Within GGA-PBE, a (010) slab of HfTiO4 (space group P2_12_12) (slab thickness = 5.1 Å) is found to have an ionization potential of 6.7 eV.
Ga2Te3 (space group Cc) was studied in GGA-PBE, where its isotropic shear modulus μ (Hill approximation) equals 14.51 GPa, its Young's modulus (Voigt–Reuss–Hill average) equals 35.17 GPa, its polycrystalline longitudinal sound velocity equals 2.758 km/s, its S-wave velocity of the polycrystalline material equals 1.667 km/s and its Debye temperature derived from elastic moduli equals 170.7 K. When Ga2Te3 (zinc-blende, F-43m) is measured, the Debye temperature is 245 K (polycrystal, from elastic constants, sound velocities).
Sr7Ca (space group Fm-3m) was studied in BLYP (remark: doubtful: it includes the strain energy of another functional's geometry), where its E_form equals 0.0 eV/atom.
A neutral interstitial hydrogen atom in MoCoSi (space group F-43m) (supercell size: 24 atoms) was studied in revPBE (remark: doubtful), where its density of electronic states g(E) within roughly 0.4 eV on either side of the Fermi level equals 0.940 states/eV per atom.
Within PW91, a (110) slab of SnSiO4 (space group C222_1) (slab thickness = 15.3 Å) is found to have a CBM depth below vacuum of 5.7 eV.
A neutral magnesium vacancy (site 1 of 2) in Mg2GeSiO6 (space group R3) (40-atom supercell, referenced to the pure elements) was studied in PBE+D3(BJ) (remark: doubtful: it includes the strain energy of another functional's geometry), where its E_f equals 8.9 eV.
A (100) slab of Sr2GaTaO6 (space group I4/m) (slab thickness = 5.5 Å) was studied in GGA-PBEsol, where its surface energy per unit area equals 1.0 J/m².
NaLi2TlTe3 (space group P4/mmm) was studied in GGA-PBE, where its bulk modulus equals 25 GPa.
Within vdW-DF-C09, LaY (space group P-6m2) (remark: doubtful: it includes the strain energy of another functional's geometry) is found to have an E_form of 0.0 eV/atom.
Within HSEsol, selenium incorporated on the sulfur sublattice (site 1 of 2) in ZnPS3 (space group C2/m) (sublattice concentration 1/18) is found to have a calculated largest gap near EF of 2.922 eV and a calculated energy gap between occupied and unoccupied states of 2.922 eV. In experiments on undoped ZnPS3 (C2/m), the band gap is 3.5 eV.
The (11-20) surface of MnTe (space group P63/mmc) (8.4 Å film) was studied in GGA-PBE (remark: not the ground state), where its magnetic moment per atom equals 2.1 μB/atom.
A neutral arsenic-on-antimony antisite defect in Ga6P3Sb2As (space group P1) (supercell size: 48 atoms) was studied in DFT-LDA, where its calculated largest gap near EF equals 0.266 eV and its calculated energy gap between occupied and unoccupied states equals 0.266 eV.
Within GGA-PBEsol, Zn4Hf3ZrO12 (space group R3) is found to have a ρ_calc of 7.820 g/cm^3, an average nearest-neighbor distance of 2.005 angstrom, a unit cell dimension a of 5.272 angstrom, a length of lattice vector c of 28.59 angstrom, a mean interatomic distance between zirconium and its 6 nearest neighbouring atoms of 2.100 angstrom and a mean interatomic distance between hafnium and its 6 nearest neighbouring atoms of 2.079 angstrom.
A (10-10) slab of MgYGa (space group P-62m) (slab thickness = 18.5 Å) was studied in DFT-LDA, where its workfunction equals 3.4 eV.
A (100) slab of InAlN2 (space group Pmn2_1) (slab thickness = 6.6 Å) was studied in GGA-PBEsol, where its calculated minimum vertical band gap equals 1.302 eV. In the lab, Al0.5In0.5N (alloy, wurtzite, P63mc) shows an optical gap of 2.56 eV (film, sputtered on sapphire, degenerate n-type 10^20-10^21 cm-3, Burstein-Moss shifted).
Chlorine incorporated on the nitrogen sublattice (next to 6 Ti) in HfTi2N3 (space group P-3m1) (sublattice concentration 1/12) was studied in GGA-PBEsol, where its density of electronic states g(E) within roughly 0.4 eV on either side of the Fermi level equals 0.401 states/eV per atom.
Within DFT-LDA, a (100) slab of Ti4O5 (space group I4/m) (slab thickness = 6.6 Å) (remark: doubtful: it includes the strain energy of another functional's geometry) is found to have a surface energy per unit area of 1.8 J/m².
Within GGA-PBEsol, a (100) slab of GeTiO4 (space group Cmmm) (slab thickness = 9.6 Å) is found to have a CBM depth below vacuum of 6.4 eV.
Within DFT-LDA, a neutral N interstitial in ZrSi2 (space group Fddd) (36-atom cell) is found to have a density of electronic states g(E) within roughly 0.4 eV on either side of the Fermi level of 0.327 states/eV per atom.
Mg substituting for Sn in Si2GeSn (space group P3m1) (11.1% Mg) was studied in GGA-PBEsol, where its density of electronic states g(E) within roughly 0.4 eV on either side of the Fermi level equals 0.132 states/eV per atom.
Within TPSS, ZnCdGa4O8 (space group F-43m) is found to have a calculated energy gap of 2.1 eV.
Neutral interstitial germanium in Ge3Si7 (space group Cm) (Si-rich limit, 30-atom supercell) was studied in GGA-PBE (remark: doubtful: it includes the strain energy of another functional's geometry), where its E_f equals 4.0 eV.
Within GGA-PBE, In2AlP2As (space group P3m1) (remark: without LO-TO splitting) is found to have a highest-frequency Γ mode without LO–TO splitting of 409 cm⁻¹.
A neutral zinc vacancy (site 3 of 3) in MgZn3O4 (space group R3m) (supercell size: 32 atoms) was studied in revPBE (remark: doubtful: the moment doesn't fit the electron count, so bands are partly filled on this k-mesh), where its total spin magnetic moment of the cell equals 1.85 μB and its largest local magnetic moment (spin contribution) equals 0.344 μB.
Within PBE+D3(BJ), a nanosheet of MnBi2Te4 (space group R-3m) (2 ML) is found to have an average nearest-neighbor distance of 2.971 angstrom, a vertical distance between the top and bottom atoms of 24.32 angstrom and an average interlayer spacing of 13.49 angstrom.
CdI2-type FeBr2 (space group P-3m1) was studied in rev-vdW-DF2, where its average volume per atom equals 24 Å³/atom. In the lab, it shows a volume of 25.63 Å³/atom (293 K, diffraction).
Within DFT-LDA, Se substituting for S in ZrS (space group P4/nmm) (1 in 16) is found to have a substitution energy E_sub of 0.9 eV.
The (010) surface of CoPtGeSi (space group Pmc21) (12.1 Å film) was studied in optB88-vdW, where its workfunction equals 4.6 eV.
A (010) slab of Ca2PbO4 (space group Pbam) (slab thickness = 19.8 Å) was studied in HSE06@PBE, where its ionization potential equals 6.2 eV.
A neutral interstitial hydrogen atom in cubic Laves phase ZrV2 (supercell size: 24 atoms) was studied in DFT-LDA (remark: doubtful), where its density of electronic states g(E) within roughly 0.4 eV on either side of the Fermi level equals 1.627 states/eV per atom.
Within GGA-PBEsol, PtAuGe8 (space group C222) is found to have an E_form of 0.0 eV/atom.
Within AM05, cubic perovskite LaTiO3 is found to have a density of electronic states g(E) within roughly 0.4 eV on either side of the Fermi level of 0.460 states/eV per atom.